According to PBEsol, a neutral B interstitial in Ni2B (I4/mcm) (24-atom cell) has a density of states N(E) averaged over approximately EF ± 0.4 eV of 0.472 states/eV per atom.
According to PET-OMat-S (machine-learned potential), N8TeWZn6 (Pm) has a G_Hill of 65.04 GPa, a Young's modulus (Voigt–Reuss–Hill average) of 167.8 GPa, a max. Γ phonon freq. (computed cell) of 843.5 1/cm, a ΔE_mix vs. Pmn21 Zn3WN4 and Pmn21 Zn3TeN4 of 0.014 meV atom⁻¹, a Hill-averaged Poisson ratio of 0.290 and an isotropic aggregate VP of 5.770 km/s.
According to LDA (VWN), a sheet of PbSb2Te4 (R-3m) (1 layer) has a calculated Eg^dir of 1.026 eV.
At the PBEsol level, SrAl2Si2 (P-3m1) shows a formation energy from the elements of -0.3 eV per atom.
At the PBEsol level, the (010) facet of N3NbTiZr (Imm2) (thickness t = 4.4 Å) shows a density of states N(E) averaged over approximately EF ± 0.2 eV of 0.490 states/eV per atom.
At the LDA level, the (100) facet of O2Si (Pna2_1) (thickness t = 10.2 Å) (remark: doubtful: it includes the strain energy of another functional's geometry) shows an E_surf of 2.2 J/m^2. Experimentally, O2Si (phase not stated) has a mean surface energy of 0.307 J/m² (silica).
At the PBE level, the (10-11) surface of PtNi2 (P-3m1) (10.7 Å film) (remark: doubtful: it includes the strain energy of another functional's geometry) shows an E_surf of 2.4 J/m^2.
According to PBE+D3(BJ), Hf3S5Se (P31m) has a static dielectric constant of 32.
According to r²SCAN+D3(BJ), a freestanding sheet of BiSbSeTe2 (Pm) (2L) (remark: doubtful) has a VBM depth below vacuum of 4.9 eV.
At the mBJ level, SiGe3N4O2 (P1) shows an electron band mass of 0.43 m₀.
According to rev-vdW-DF2, the (11-20) facet of hexagonal close-packed Y (thickness t = 5.4 Å) (remark: doubtful: it includes the strain energy of another functional's geometry) has an E_surf of 1.2 J/m^2.
At the PBEsol level, a neutral indium vacancy (site 1 of 3) in AlInN2 (Cm) (36-site supercell) (remark: doubtful) shows a maximum local spin moment of 0.427 μB.
At the HSE06@PBE level, the (100) facet of Ge4Si (C2/m) (d_slab = 17.2 Å, hydrogen termination) shows a calculated Eg^dir of 1.485 eV. Experimentally, Si0.2Ge0.8 (hexagonal (lonsdaleite, 2H) random alloy, P63/mmc) has a band gap of 0.57 eV (nanostructure, 4 K, photoluminescence).
At the LDA level, the (110) facet of AuSn4 (Ccce) (thickness t = 11.4 Å) shows an electron work function of 4.4 eV.
According to PBEsol, the (11-20) surface of CoCu (P-6m2) (7.4 Å film) has a density of states N(E) averaged over approximately EF ± 0.2 eV of 1.111 states/eV per atom and a maximum local spin moment of 1.789 μB.
At the PBE level, the (100) facet of C2Hf5N3 (R-3m) (thickness t = 11.1 Å) shows an electron work function of 4.7 eV.
At the vdW-DF-cx level, Ga2NP (R3m) shows a density of states N(E) averaged over approximately EF ± 0.2 eV of 0.076 states/eV per atom.
According to PBE, a freestanding sheet of BiGe2Sb3Te8 (Pm) (1L nanosheet) (remark: doubtful) has a conduction band minimum below the vacuum level of 4.8 eV.
At the LDA+U level, the (100) facet of CoCu2O3 (Pmmn) (thickness t = 5.7 Å) (remark: not the ground state) shows a density of states N(E) averaged over approximately EF ± 0.2 eV of 0.216 states/eV per atom, a spin polarization near EF of 99.65 % and a maximum local spin moment of 2.843 μB.
According to PBEsol, the (11-20) facet of MgO2Zn (P3m1) (thickness t = 4.9 Å) has an avg. NN distance rNN of 1.904 angstrom, a geometric slab thickness excluding atomic radii of 3.282 angstrom and a shortest interatomic distance of 1.861 angstrom.
At the PBE level, a neutral lithium vacancy in B2 HgLi (32-site supercell) shows a density of states N(E) averaged over approximately EF ± 0.4 eV of 0.331 states/eV per atom.
At the PBEsol level, Au3S3Sb (R3c) shows a mean atomic volume of 21 Å³/atom.
According to PBEsol, the (100) facet of LiSbTe2 (P-42_1m) (thickness t = 14.6 Å) has a VBM depth below vacuum of 4.9 eV.
According to r2SCAN, nitrogen incorporated on the boron sublattice in orthorhombic B2Ru (substituted fraction x = 1/16) (remark: doubtful: it includes the strain energy of another functional's geometry) has a ΔE_sub of 1.4 eV.
According to rev-vdW-DF2, a freestanding sheet of MoSe4W has a VBM depth below vacuum of 5.4 eV.
According to PET-OMat-S (machine-learned potential), Al2AsP (R3m) has a G_Hill of 42.71 GPa, a Young's modulus (Voigt–Reuss–Hill average) of 107.4 GPa, an elastic modulus C11 of 138.2 GPa, an elastic modulus C12 of 45.53 GPa, an elastic modulus C13 of 36.98 GPa and an elastic modulus C33 of 147.8 GPa.
At the HSE06@PBE level, the (100) facet of AlIn2N3 (Cmc2_1) (thickness t = 15.3 Å) shows a calculated band-gap energy of 1.9 eV.
According to PBEsol+D3(BJ), the (11-20) facet of AlHgInO4 (R3m) (thickness t = 5.0 Å) (remark: doubtful: it includes the strain energy of another functional's geometry) has an E_surf of 1.4 J/m^2.
At the r2SCAN level, HfMo2Si6 (C222) shows an a-axis lattice constant of 4.803 angstrom, a b-axis length of 8.155 angstrom, a cell length c of 6.513 angstrom, a crystallographic density Dx of 7.015 g cm⁻³, an avg. NN distance rNN of 2.550 angstrom and a shortest interatomic distance of 2.536 angstrom.
According to PBE+D3(BJ), SnGeSSe3 (Cm) has a formation energy from the elements of -0.3 eV per atom.
According to PBEsol, Ga2AsP (Cm) has a mean atomic volume of 21 Å³/atom.
At the r2SCAN level, Zn substituting for Co (next to 2 Co, 2 Pt and 6 Si) in Co2PtPdSi4 (Pm) (1 in 8) shows a density of states N(E) averaged over approximately EF ± 0.4 eV of 0.256 states/eV per atom.